PBEsol run on TaBaS3 in P6_3/mmc finished: density of states within about 0.2 eV of the Fermi level = 0.290 states/eV per atom
LDA run on Cs2Se in Pnma, (001) surface, 21.4 Å film finished: electron affinity = 1.56 eV
r2SCAN+D3(BJ) run on ordered Sn0.5Ge0.5Se2 in P2/m, two-dimensional (2D) nanosheet, layer count 2 finished: cleavage energy = 0.32 J/m2
optB86b-vdW run on GeSi2C2Sn in Cm finished: density of states within about 0.2 eV of the Fermi level = 0.074 states/eV per atom
PBEsol run on Al7As4Sb3 in R3m, Ga substituting for Al (site 6 of 7), 1 in 21 finished: theoretical widest gap near the Fermi level = 0.389 eV, theoretical gap between filled and empty levels = 0.389 eV; vs lab value: Al7As4Sb3 (alloy, F-43m): band gap = 1.64 eV (film, photocurrent spectrum)
vdW-DF-C09 run on ScAlN2 in P3m1, (11-20) surface, 6.7 Å film finished: ionization energy = 4.35 eV
revPBE run on Mo2C in Pbcn, (001) surface, 5.2 Å film finished: work function = 3.72 eV; vs lab value: Mo2C (phase not stated): work function = 4.74 eV
r2SCAN run on matlockite (PbFCl) in P4/nmm, I substituting for Cl, 1 in 8 finished: lattice constant a = 4.123 Å, lattice constant c = 7.489 Å, mean distance from the doped site to its 13 nearest neighbours = 3.446 Å, change in volume per atom = 4.171 %
PBE+D3 run on γ-GaSe in R3m, neutral Ga-on-Se antisite (site 2 of 2), 28-atom cell, Ga-rich (remark: doubtful: it includes the strain energy of another functional's geometry) finished: formation energy = 1.76 eV
PW91 run on ordered ZnSe0.5Te0.5 (11-20) surface in R3m, thickness t = 4.2 Å finished: electron affinity = 3.34 eV
PBE run on B1 ZnO (remark: doubtful: it includes the strain energy of another functional's geometry) finished: formation energy = -1.26 eV/atom; vs lab value: ZnO (wurtzite, P63mc): formation enthalpy = -350.5 kJ/mol, or -1.816 eV/atom (298.15 K)
rev-vdW-DF2 run on CoFeSeTe in Pmm2 finished: formation energy = -0.18 eV/atom
PBEsol run on ordered Cs0.5Rb0.5Cl (10-10) surface in P-3m1, thickness t = 16.0 Å finished: theoretical smallest direct gap = 4.582 eV
PBEsol run on Sn3CaSe2S2 in P4/mmm finished: density = 5.168 g/cm³, mean distance to the nearest neighbour = 2.917 Å, lattice constant a = 5.833 Å, lattice constant c = 5.838 Å, mean distance from Se to its 6 nearest neighbours = 2.917 Å, mean distance from S to its 6 nearest neighbours = 2.917 Å
PET-OMat-S (machine-learned potential) run on GaAuLi2 (110) surface in F-43m, thickness t = 4.4 Å finished: surface energy = 0.65 J/m2
PBE run on Si2SnGe in Cm (remark: doubtful: it includes the strain energy of another functional's geometry) finished: formation energy = 0.12 eV/atom
PBE run on ordered Mg0.5Cd0.25Zn0.25O in P3m1 (remark: doubtful: it includes the strain energy of another functional's geometry) finished: formation energy = -1.90 eV/atom
PET-MAD-S 1.6 (machine-learned potential) run on 6R-CaSi2, point defect V(Si)^× (site 2 of 2), 24-atom cell, Si-rich growth conditions finished: formation energy = 2.48 eV
LDA run on ZnGaInO4 in R3m, point defect Pb(Ga), 1 out of 4 (remark: doubtful) finished: net spin moment of the cell = 0.119 μB, largest spin moment on one atom = 0.053 μB
HSE06@PBE run on InCl (001) surface in Cmcm, thickness t = 11.3 Å finished: electron affinity = 3.10 eV
PBE run on RuNbBa2O6 in Fm-3m finished: volume = 13.5 Å³/atom
RPBE run on ordered Hf0.25Zr0.75O2 in Amm2, point defect V(O)^× (site 3 of 6), supercell size: 24 atoms, reference: pure elements finished: formation energy = 6.02 eV
r2SCAN+D4 run on Zn2SrN2 (11-20) surface in P-3m1, thickness t = 7.1 Å finished: ionization energy = 3.44 eV
PBE run on WNbSe2S2 in P3m1, point defect V(W)^×, supercell size: 24 atoms, reference: pure elements (remark: doubtful: it includes the strain energy of another functional's geometry) finished: formation energy = 4.90 eV
r2SCAN run on TiSrLiH6 in F-43m, point defect Cd(Li), 1 out of 4 finished: net spin moment of the cell = 5 μB, largest spin moment on one atom = 0.693 μB
PBEsol run on ordered Zn0.875Cd0.125S0.25Se0.25Te0.5 in Pm finished: volume = 25.0 Å³/atom
PBEsol run on NiPdPtFe3 (010) surface in Amm2, thickness t = 5.5 Å finished: density of states within about 0.2 eV of the Fermi level = 0.921 states/eV per atom, spin polarisation near the Fermi level = -59.26 %, largest spin moment on one atom = 3.081 μB
HSEsol run on quartz (SiO2) in P3_121, (0001) face, thickness t = 10.9 Å finished: ionization energy = 9.65 eV; vs lab value: SiO2 (amorphous): ionisation energy = 9.4 eV
PBEsol run on Al3CuTi (11-20) surface in P3m1, thickness t = 4.2 Å finished: density of states within about 0.2 eV of the Fermi level = 0.776 states/eV per atom
HSE06@PBE run on PdK2C2 (11-20) surface in P-3m1, thickness t = 10.4 Å finished: theoretical band gap = 2.14 eV; vs lab value: PdK2C2 (P-3m1): optical gap = 2.55 eV (at the absorption edge's inflection point, at an unstated temperature, by diffuse reflectance, on a powder)
HSE06@PBE run on ordered Ge0.25Si0.75 (11-20) surface in R3m, 3.9 Å layer with hydrogen surface passivation finished: electron affinity = 2.66 eV
PBE run on cotunnite-type CaH2 (010) surface in Pnma, thickness t = 7.1 Å finished: electron affinity = 1.30 eV